Calculated properties

Calculations on brownmillerite-type dicalcium ferrite with vdW-DF-cx yield a length of lattice vector a of 5.399 Å, a unit cell dimension b of 14.656 Å and a c-axis lattice parameter of 5.530 Å. Measurements on Ca2Fe2O5 (Pnma) find a = 5.425, b = 14.769, c = 5.598 Å (diffraction, on the paper's own axes). With BEEF-vdW, we obtain for Na2ZnGe2S6 (space group Cc) a length of lattice vector a of 7.391 Å, a unit cell dimension b of 12.581 Å, a c-axis lattice parameter of 11.746 Å and a lattice parameter β of 101.07 °. Calculations on beta-K2SO4-type thallium(I) selenate with BLYP (remark: it relaxed far from the starting structure) yield a length of lattice vector a of 8.443 Å, a unit cell dimension b of 6.624 Å and a c-axis lattice parameter of 11.578 Å. In experiments on it, a = 7.927, b = 6.086, c = 10.934 Å (291 K, diffraction, on the paper's own axes). Calculations on Dy<sub>4</sub>GaSbS<sub>9</sub> (space group Aea2) with vdW-DF3-opt2 yield a length of lattice vector a of 13.432 Å, a unit cell dimension b of 13.720 Å and a c-axis lattice parameter of 13.944 Å. When it is measured, a = 13.476, b = 13.81, c = 14.011 Å (293 K, diffraction, on the paper's own axes).